Within r2SCAN, MgNiBN (P4/nmm, No. 129) is found to have a (ρλ)_max (worst transport axis) of 334 ×10⁻¹⁶ Ω m².
LiSr3FeO6 (R-3c, No. 167) was studied in r2SCAN+U, where its n-type DOS effective mass equals 11 m₀, its effective density of states for electrons at T = 300 K equals 9.2e+20 cm^-3, its separation between the lowest conduction band and the next one of the same spin equals 0.00 eV, its hole effective mass equals 3.1 m₀, its effective hole mass for density of states calculations equals 6.7 m₀ and its effective density of states for holes at T = 300 K equals 4.4e+20 cm^-3.
Sr2Rh3Ge5 (Ibam) was studied in r2SCAN, where its 4d-projected local density of states at the Fermi level per eV per strontium atom equals 0.30, its 4d-projected local density of states at the Fermi level per eV per rhodium atom equals 0.55, its 4s-projected local density of states at the Fermi level per eV per germanium atom equals 0.037 and its 4p-projected local density of states at the Fermi level per eV per germanium atom equals 0.32.
nordenskiöldine (CaSn(BO3)2) was studied in r2SCAN, where its occupation n_5s per Sn atom equals 0.6, its Sn 5s-band center vs. VBM (occupied states) equals -7.08 eV, its occupation n_5p per Sn atom equals 0.9, its Sn 5p-band center vs. VBM (occupied states) equals -4.60 eV, its occupation n_2p per B atom equals 1.0 and its B 2p-band center vs. VBM (occupied states) equals -4.17 eV.
Within r2SCAN, La3NiAl3Sn2 (P-62m, No. 189) is found to have an electric field gradient (EFG) Vzz at lanthanum nuclei of 4.43 ×10²¹ V/m², an asymmetry parameter η of the La EFG tensor of 0.85, a magnitude of CQ(La) of 22.0 MHz, a highest nuclear quadrupole resonance frequency of lanthanum of 4.36 MHz, an electric field gradient (EFG) Vzz at nickel nuclei of 1.88 ×10²¹ V/m² and an asymmetry parameter η of the Ni EFG tensor of 0.00.
Pb2TmSbO6 (R-3) was studied in r2SCAN, where its occupation n_5s per Sb atom equals 0.7, its Sb 5s-band center vs. VBM (occupied states) equals -7.91 eV, its occupation n_5p per Sb atom equals 1.0, its Sb 5p-band center vs. VBM (occupied states) equals -4.65 eV, its occupation n_2p per O atom equals 5.0 and its O 2p-band center vs. VBM (occupied states) equals -2.29 eV.
Within r2SCAN+U, CuMn2(AsO4)2 (P-1, No. 2) is found to have a magnitude of CQ(Mn) of 28.5 MHz, a highest nuclear quadrupole resonance frequency of manganese of 8.40 MHz, an electric field gradient (EFG) Vzz at arsenic nuclei of -4.69 ×10²¹ V/m², an asymmetry parameter η of the As EFG tensor of 0.42, a magnitude of CQ(As) of 35.3 MHz and a highest nuclear quadrupole resonance frequency of arsenic of 18.2 MHz.
SrPd6Cu6 (Immm, No. 71) was studied in r2SCAN, where its colour parameter L* equals 79, its a* value equals 2, its b* value equals 4 and its C* equals 5.
Within r2SCAN, Ni4Pd15Au (P4/mmm, No. 123) is found to have an absolute value of the spin moment μS at the Ni site (SOC included) of 1.17 Bohr magnetons and a total spin mag. moment incl. SO coupling of 8.47 μB per formula unit.
Ag3GaAl (Cmcm) was studied in r2SCAN, where its bare Drude plasma energy equals 6.34 eV, its minimum unscreened plasma energy over polarizations equals 5.37 eV, its ħω of the lowest plasmon equals 11.47 eV, its Q_LSP (−ε′/ε″) at 633 nm equals 0.97, its solar-weighted absorptance of an optically thick sample equals 24 % and its T_vis of a 10 nm film equals 20 %.
Within r2SCAN, Ba2SrCaAu (P4/mmm) is found to have a distance between the nearest calcium and gold atoms of 2.98 Å, a distance between the nearest barium and gold atoms of 3.23 Å and a distance between the nearest barium and strontium atoms of 4.40 Å.
CaLaPdSn2 (C2/m) was studied in r2SCAN, where its atomic volume equals 27 Å3/atom.
When Lu5Ir2 (C2/c) is measured, the volume is 23.72 Å³/atom (diffraction). Within r2SCAN, Lu5Ir2 (C2/c, No. 15) is found to have an atomic volume of 24 Å3/atom.
Within r2SCAN, ScCu6Al6 (Immm, No. 71) is found to have a shear modulus of 84.4 GPa, a tensile modulus of 208 GPa, a Poisson's ratio of 0.23, a mass density of 5.43 g cm⁻³, a bulk modulus of 129 GPa and an elastic anisotropy (universal index) of 0.13.
Within r2SCAN+rVV10, La6SbP2S3 (C2/m, No. 12) is found to have an enthalpy of formation of -2.1 eV per atom.
Within r2SCAN+U, Ba3NiSb2O9 (P-3m1) is found to have an n-type DOS effective mass of 0.24 m₀, an effective density of states for electrons at T = 300 K of 3e+18 cm^-3, a separation between the lowest conduction band and the next one of the same spin of 2.04 eV, a hole effective mass of 2.4 m₀, an effective hole mass for density of states calculations of 5.6 m₀ and an effective density of states for holes at T = 300 K of 3.3e+20 cm^-3.
Within r2SCAN, Ba2CaSn2 (C2/m, No. 12) is found to have a real part ε1 of the complex permittivity for 633 nm light of 11 and a dielectric loss factor ε″ at 633 nm wavelength of 17.
LaRhAgGa2 (P4/nmm, No. 129) was studied in r2SCAN, where its enthalpy of formation equals -0.6 eV per atom.
Within r2SCAN, MnRh8Pt2 (C2/m, No. 12) is found to have an electric field gradient (EFG) Vzz at manganese nuclei of -0.23 ×10²¹ V/m², an asymmetry parameter η of the Mn EFG tensor of 0.65, a magnitude of CQ(Mn) of 1.86 MHz and a highest nuclear quadrupole resonance frequency of manganese of 0.521 MHz.
Y13Ag2 (P-1, No. 2) was studied in r2SCAN, where its enthalpy of formation equals 0.0 eV per atom.
Tutton salt (NH4)2Be2NiF8·6H2O was studied in HSE06, where its computed smallest direct band-gap energy Eg,dir equals 6.65 eV.
Within r2SCAN+rVV10, Tl2PbPuS4 (P2/m) is found to have an absolute value of the spin moment μS at the Pu site (SOC included) of 3.89 Bohr magnetons.
ScRuIrSi2 (I-4m2, No. 119) was studied in r2SCAN (remark: metallic, and in good metals electrons carry most of the heat), where its K/G equals 2.03, its longitudinal sound velocity vL equals 6.11 km s⁻¹, its transverse elastic wave velocity vt equals 3.33 km s⁻¹, its Debye-averaged speed of sound equals 3.71 km s⁻¹, its Debye temperature θD equals 442 K and its theoretical minimum κL equals 1.1 W/(m·K).
Within r2SCAN, Rb2AcOsO6 (Fm-3m, No. 225) is found to have a magnetic moment on the osmium atom of 0.43 Bohr magnetons.
Within r2SCAN+U+rVV10, C6H18N2O10Te2V2 (P21/c) is found to have a stiffness matrix element C11 of 55.5 GPa, a stiffness matrix element C12 of 27.3 GPa, a stiffness matrix element C13 of 19.3 GPa, a stiffness matrix element C22 of 32.0 GPa, a stiffness matrix element C23 of 11.2 GPa and a stiffness matrix element C33 of 53.6 GPa.
Within r2SCAN, Ti2S (Pnma) is found to have a plasma frequency of 2.06 eV, a square root of the mean-square Fermi velocity of 1.90 ×10⁵ m/s, a resistivity–mean free path product (ρλ) of 23.3 ×10⁻¹⁶ Ω m², a min. plasma freq. of 1.56 eV, a largest intraband plasma frequency of 2.35 eV and a ρ0λ along the best axis of 17.9 ×10⁻¹⁶ Ω m².
Sc5Se8 (C2/m) was studied in r2SCAN+rVV10, where its imaginary part of the interband dielectric function at 0.5 eV equals 15, its imaginary part of the interband dielectric function at 0.75 eV equals 5.6, its imaginary part of the interband dielectric function at 1 eV equals 2.5, its imaginary part of the interband dielectric function at 1.25 eV equals 2.1, its imaginary part of the interband dielectric function at 1.5 eV equals 1.9 and its imaginary part of the interband dielectric function at 2 eV equals 1.8.
Within r2SCAN, Ca2MgRh4Ga3 (P-4m2, No. 115) (remark: metallic, and in good metals electrons carry most of the heat) is found to have a K/G of 3.36, a longitudinal sound velocity vL of 4.72 km s⁻¹, a transverse elastic wave velocity vt of 2.18 km s⁻¹, a Debye-averaged speed of sound of 2.45 km s⁻¹, a Debye temperature θD of 277 K and a theoretical minimum κL of 0.73 W/(m·K).
CuZnAl (Imm2, No. 44) was studied in r2SCAN, where its imaginary part of the interband dielectric function at 0.5 eV equals 74, its imaginary part of the interband dielectric function at 0.75 eV equals 100, its imaginary part of the interband dielectric function at 1 eV equals 79, its imaginary part of the interband dielectric function at 1.25 eV equals 40, its imaginary part of the interband dielectric function at 1.5 eV equals 28 and its imaginary part of the interband dielectric function at 2 eV equals 23.
PdAu4In2 (Cmmm) was studied in r2SCAN (remark: metallic, and in good metals electrons carry most of the heat), where its electronic contribution to the thermal conductivity at 300 K (Wiedemann–Franz law) equals 47 W/(m·K), its K/G equals 4.72, its longitudinal sound velocity vL equals 3.31 km s⁻¹, its transverse elastic wave velocity vt equals 1.34 km s⁻¹, its Debye-averaged speed of sound equals 1.52 km s⁻¹, its Debye temperature θD equals 169 K and its theoretical minimum κL equals 0.46 W/(m·K).
Within r2SCAN+rVV10, C21H13NOS2 (P-1) is found to have a me* of 4.60 m₀.
Cs3Tl3PbBr8 (R-3m, No. 166) was studied in r2SCAN+rVV10 shifted to the HSE06 gap, where its RI at 589 nm (polarization ⊥ c) equals 1.93 and its n (E ∥ c, λ = 589 nm) equals 1.91.